With r²SCAN, we obtain for a neutral indium-site vacancy in ordered In0.5Ga0.5P (R-3m) (28-atom cell) an average nearest-neighbor outward relaxation at the defect site of 0.111 Å and a largest displacement of a host atom of 0.115 Å.
With r²SCAN, we obtain for Sr substituting for La in α-ThSi2-type LaSi2 (I41/amd) (1 in 10) a lattice parameter a of 4.390 Å, a c-axis length of 13.66 Å, an average bond length at the dopant site (12 nearest neighbors) of 3.271 Å and a relative change in mean atomic volume of 0.427 %.
With PBE, we obtain for the (11-20) surface of GaAlNAs (P3m1) (7.2 Å film) an E_vac − E_CBM of 4.52 eV.
With PBE, we obtain for CrMoO4(100) surface (Cmmm) (13.0 Å film) (remark: not the ground state) a density of states within about 0.2 eV of the Fermi energy of 0.408 states/eV per atom, a spin polarisation near the Fermi level of 59.83 % and a largest atomic spin magnetic moment of 2.627 μ_B.
With PBE, we obtain for Pd4Au3Ag2In3 (Imm2) (remark: without LO-TO splitting) a highest phonon wavenumber at q = 0 (without LO–TO splitting) of 160 cm-1.
Calculations on the (10-10) surface of HgCdS2 (P63mc) (7.2 Å film) with HSE06@PBE yield a VBM depth below vacuum of 6.26 eV.
Calculations on Sn8AuNi(010) surface (C222) (5.8 Å film) with SevenNet-0 (machine-learned potential) yield a γ_surf of 0.14 J/m^2.
Calculations on Si(110) surface (C2/m) (13.9 Å film, hydrogen-capped) with PBEsol yield a surface energy γ relative to the bulk crystal and gas-phase H2 of 0.138 J/m^2.
With LDA, we obtain for a sheet of Al3In2GaTe2Se4 (remark: doubtful) a CBM effective mass of 0.50 m₀.
Calculations on a free-standing 2D crystal of 3R-GaSe (4 layers) with HSE06@PBE yield a calculated E_g^dir of 1.790 eV. Experiment gives GaSe (R3m) a band gap of 2.3 eV (film, doped, 3 layers, 77 K, Scanning tunnelling spectroscopy).
With PET-MAD-S 1.6 (machine-learned potential), we obtain for InNbTiC(11-20) surface (P-6m2) (6.3 Å film) a γ_surf of 2.33 J/m^2.
Calculations on the (110) surface of MgZnO2 (P4/mmm) (4.2 Å film) with PBEsol yield a γ_surf of 0.85 J/m^2.
Calculations on substitutional phosphorus on the silicon site (site 4 of 9) in ordered Ge0.4375Si0.5625 (P3m1) (1 in 27) with PBE yield a lattice parameter a of 3.944 Å, a c-axis length of 25.92 Å, an average bond length at the dopant site (4 nearest neighbors) of 2.399 Å and a relative change in mean atomic volume of -0.205 %.
Calculations on a free-standing 2D crystal of 2H-CdI2 (4 layers) with PBE yield a VBM depth below vacuum of 6.23 eV.
With PET-OMAD-S (machine-learned potential), we obtain for PbZnSc2(110) surface (P4/mmm) (4.9 Å film) a γ_surf of 0.89 J/m^2.
With MACE-MPA-0+D3(BJ) (machine-learned potential), we obtain for MgGeO3 (C2/m) a bulk modulus of 142 GPa. In experiments on MgGeO3 (ilmenite, R-3), the bulk modulus is 187 GPa (cubic-anvil XRD).
With r2SCAN+D3(BJ), we obtain for a neutral molybdenum-site vacancy (next to 3 S and 3 Te) in ordered MoS1.5Te0.5 (P3m1) (24-atom cell) (remark: doubtful: the moment doesn't fit the electron count, so bands are partly filled on this k-mesh) a M_tot per cell of 0.751 μ_B and a largest atomic spin magnetic moment of 0.140 μ_B.
With PBEsol, we obtain for a neutral scandium antisite on the aluminum site (site 1 of 2) in ordered Sc0.625Al0.375N (Cmm2) (32-atom cell) an average nearest-neighbor outward relaxation at the defect site of 0.068 Å and a largest displacement of a host atom of 0.077 Å.
Calculations on a free-standing 2D crystal of CdI2-type HfS2 (1 layer) with PBE+D3(BJ) yield a cleavage energy E_cl of 0.39 J/m^2.
With r²SCAN, we obtain for the (10-10) surface of Ti3Nb3Bi2 (R32) (10.8 Å film) a workfunction of 3.67 eV.
Calculations on Ge5Si2C(11-20) surface (P3m1) (9.4 Å film) with PBEsol yield an average distance from each atom to its closest neighbor of 2.232 Å, a film thickness t from the outermost nuclear positions of 8.879 Å and a minimum atomic pair distance r_min of 1.830 Å.
Calculations on Al substituting for Zn in Cu2ZnGeTe4 (I-42m) (1 in 4) with r²SCAN yield a lattice parameter a of 6.060 Å, a c-axis length of 11.97 Å, an average bond length at the dopant site (4 nearest neighbors) of 2.646 Å and a relative change in mean atomic volume of 0.964 %.
With PBE+D3(BJ), we obtain for Se (P3121) a CBM effective mass of 0.10 m₀.
Calculations on B2 AlRu(110) surface (8.5 Å film) with r²SCAN (remark: doubtful: it includes the strain energy of another functional's geometry) yield a γ_surf of 2.44 J/m^2.
Calculations on substitutional germanium on the phosphorus site in InPS4 (I-4) (1 in 5) with PBEsol (remark: doubtful: it includes the strain energy of another functional's geometry) yield a ΔE_sub of 1.20 eV.
With PET-OMat-S (machine-learned potential), we obtain for Ga5InP3As3 (P31m) an atomic volume of 23.2 Å³/atom.
Calculations on Zr4MoC5 (R-3m) with r²SCAN yield a density of states within about 0.4 eV of the Fermi energy of 0.227 states/eV per atom.
Calculations on a neutral lithium-site vacancy (next to 5 Li and 3 Sn) in Sn2Li5 (R-3m) (28-atom cell, Sn-rich) with r2SCAN+rVV10 (remark: doubtful: it includes the strain energy of another functional's geometry) yield a defect formation enthalpy ΔH_f of 0.37 eV.
Calculations on InAuCuLu (F-43m) with r²SCAN yield an enthalpy of formation of -0.54 eV atom⁻¹.
Calculations on the (0001) surface of KMo3S3 (P63/m) (10.9 Å film) with LDA yield a workfunction of 4.68 eV.
With PBE, we obtain for Al4Cu2Ni (R3m) a lattice parameter a of 2.757 Å, a c-axis length of 45.11 Å, a mass per unit volume of 4.926 g/cm3, an average distance from each atom to its closest neighbor of 2.581 Å and a minimum atomic pair distance r_min of 2.441 Å.
Calculations on a sheet of TiSnS4 (P2/m) (1 layer) with r2SCAN+rVV10 yield a VBM depth below vacuum of 6.73 eV.